DFT results

Compound; Space group; Case; Functional; Remark; Result; expt.
Ga4NP2As; Cm; +1.2% biaxial strain in the (001) plane; GFN1-xTB (tight binding); -; atomic volume 20.5 Å³ per atom; -
W3Ag; Immm; -; EAM (force field); doubtful: it relaxed to a cell whose proportions differ from the given one's by over 8%; "modulus of rigidity (Hill average) 112.8 GPa; Young's modulus (Voigt–Reuss–Hill average) 297.5 GPa; Poisson's ratio (Voigt–Reuss–Hill average) 0.319; polycrystalline longitudinal sound velocity 5.074 km/s; S-wave velocity of the polycrystalline material 2.616 km/s; Debye temperature from elastic wave velocities 341.8 K"; -
ordered Al0.5In0.5Pt; Cmcm; -; PBEsol; -; Debye temperature from elastic wave velocities 260.2 K; -
BaZn5; P6/mmm; -; PBEsol; -; atomic volume 20.2 Å³ per atom; -
Pb3ZnSTe3; R3m; -; HSE06; -; "c33 56.54 GPa; c44 0.60 GPa; Poisson's ratio (Voigt–Reuss–Hill average) 0.431"; -
thallium antimony telluride; R3m; -; r²SCAN; -; atomic volume 34.7 Å³ per atom; TlSbTe2 (R-3m): volume = 32.93 Å³/atom (diffraction)
La2PtAg; P4/mmm; on the lattice of Y2PtAg; LDA (VWN); -; "density of electronic states g(E) within roughly 0.2 eV on either side of the Fermi level 0.957 states/eV per atom; average Fermi velocity 4.303 10⁵ m/s"; -
CaWF6; P312; -; r2SCAN+SOC; -; ΔEf -3.09 eV/atom; -
YHBrI; P63mc; -; PET-MAD-S 1.6+D3(BJ) (machine-learned potential); -; atomic volume 24.1 Å³ per atom; -
fergusonite yttrium niobate; -; -; PBEsol; -; bulk modulus 155 GPa; -
AgBiOSe; P4/nmm; -; SCAN; doubtful: it includes the strain energy of another functional's geometry; ΔEf -0.62 eV/atom; -
Sr2Au; Pnnm; -; r2SCAN+D3(BJ); doubtful: it includes the strain energy of another functional's geometry; ΔEf -0.56 eV/atom; -
VCr3Ru4; Im-3m; -; PBEsol+SOC; -; "density of electronic states g(E) within roughly 0.4 eV on either side of the Fermi level 1.321 states/eV per atom; largest local spin magnetic moment μ_spin 1.858 Bohr magnetons; maximum absolute m_orb over all atomic sites 0.018 Bohr magnetons"; -
Mg6Au2Pd; P-3m1; -; MACE-MPA-0 (machine-learned potential); -; min. optical phonon freq. at Γ (imag. as negative) 34.68 cm⁻¹; -
LaRuCo2; C2/m; -; r2SCAN+rVV10; -; "density of electronic states g(E) within roughly 0.4 eV on either side of the Fermi level 0.761 states/eV per atom; degree of spin polarisation around EF -36.84 %; largest local spin magnetic moment μ_spin 1.534 Bohr magnetons"; -
Mg2Sc2Cu; I4/mmm; -; SevenNet-0 (machine-learned potential); -; "modulus of rigidity (Hill average) 15.74 GPa; Young's modulus (Voigt–Reuss–Hill average) 43.64 GPa; c11 84.71 GPa; c12 46.68 GPa; c13 58.76 GPa; c33 76.82 GPa"; -